{"formula": "Ti2SiO6", "sg": "C2", "case": "-1% uniaxial strain along [001]", "xc": "DFT (PBEsol)", "volume [Å³ per atom]": 16.7}
{"formula": "Hf2CS MAX phase", "sg": "P63/mmc", "xc": "DFT (PBEsol)", "energy of formation [eV per atom]": -1.46}
{"formula": "alpha-Zr", "sg": "P63/mmc", "experimental value": "volume = 23.28 Å³/atom (diffraction)", "xc": "revTPSS", "volume [Å³ per atom]": 22.9}
{"formula": "ordered Mg0.5Hg0.5Cl2", "sg": "P-4m2", "case": "1 GPa", "xc": "PBEsol+D3(BJ)", "remark": "doubtful: it relaxed to a cell whose proportions differ from the given one's by over 8%", "volume [Å³ per atom]": 22.3}
{"formula": "TiSi2O6", "sg": "C222", "xc": "DFT (PBE)", "remark": "doubtful: it includes the strain energy of another functional's geometry", "energy of formation [eV per atom]": -2.89}
{"formula": "Ba2TaSnO6", "sg": "P4/mmm", "case": "+1.5% biaxial strain in the (001) plane", "xc": "DFT (PBEsol)", "volume [Å³ per atom]": 14.2}
{"formula": "CuScF4", "sg": "R-3m", "xc": "DFT (PBEsol)", "density [g/cm³]": 4.422, "mean distance to the nearest neighbour [Å]": 2.119, "lattice constant a [Å]": 3.667, "lattice constant c [Å]": 17.85, "mean distance from the Sc site to its 8 nearest neighbours [Å]": 2.133}
{"formula": "In6AlP7", "sg": "R3m", "xc": "DFT (PBE)", "calculated band gap [eV]": 0.67}
{"formula": "HgZnSSe", "sg": "P3m1", "xc": "DFT (PBEsol)", "remark": "without LO-TO splitting", "top optical phonon [cm⁻¹]": 293}
{"formula": "γ-TaNO", "case": "+0.8% [100] uniaxial strain", "xc": "RPBE", "remark": "doubtful", "hole mass (harmonic mean over directions) [m_e]": 1.148}
{"formula": "ordered AlSe0.5S0.5", "sg": "P3m1", "case": "P3m1-ordered, unlike-pair fraction 33%", "xc": "r2SCAN+D3(BJ)", "density [g/cm³]": 2.952, "mean distance to the nearest neighbour [Å]": 2.372}
{"formula": "ordered Cd0.5Zn0.5S", "sg": "R3m", "xc": "DFT (PBEsol)", "volume [Å³ per atom]": 21.9}
{"formula": "B1 TaC", "case": "(110) plane strained biaxially by +1.5%", "xc": "DFT (PBEsol)", "remark": "doubtful", "energy relative to the unstrained cell [meV/atom]": 9.611}
{"formula": "ZrSiC2", "sg": "P63mc", "xc": "PW91", "calculated band gap [eV]": 0.70}
{"formula": "Ho3Fe2Si3", "sg": "Cmcm", "xc": "DFT (PBE)", "lattice constant a [Å]": 4.071, "lattice constant b [Å]": 10.47, "lattice constant c [Å]": 13.54}
{"formula": "CsCl-type YZn", "experimental value": "bulk modulus = 62 GPa", "xc": "MACE-MPA-0 (machine-learned potential)", "bulk modulus [GPa]": 57}
{"formula": "Cs2AgAuCl6", "sg": "Fm-3m", "xc": "DFT (PBEsol)", "energy of formation [eV per atom]": -1.11}
{"formula": "Pb4C3Ge", "sg": "Amm2", "xc": "BLYP", "calculated band gap [eV]": 0.00}
{"formula": "ordered Ta0.5Nb0.5W", "sg": "Pm", "xc": "DFT (PBE)", "volume [Å³ per atom]": 17.1}
{"formula": "FeS", "case": "sheet, in-plane uniaxial ε = +1.5%, ⊥ shortest lattice translation, other dimensions kept constant", "xc": "r2SCAN meta-GGA", "work function [eV]": 4.92}
{"formula": "C3Si2", "sg": "R3m", "case": "(0001) plane strained biaxially by +0.5%", "xc": "MEAM (force field)", "energy relative to the unstrained cell [meV/atom]": 0.672, "mean in-plane stress, positive in tension [GPa]": 2.454}
{"formula": "ordered In0.5Ga0.5O", "sg": "P63/mmc", "xc": "DFT (PBEsol)", "volume [Å³ per atom]": 12.7}
{"formula": "IrCo3", "sg": "P-6m2", "xc": "DFT (PBEsol)", "volume [Å³ per atom]": 11.6}
{"formula": "TiTa2W2Cr", "sg": "C2/m", "xc": "SevenNet-l3i5 (machine-learned potential)", "shear modulus (Hill average) [GPa]": 57.42, "Young's modulus (Hill average) [GPa]": 158.8}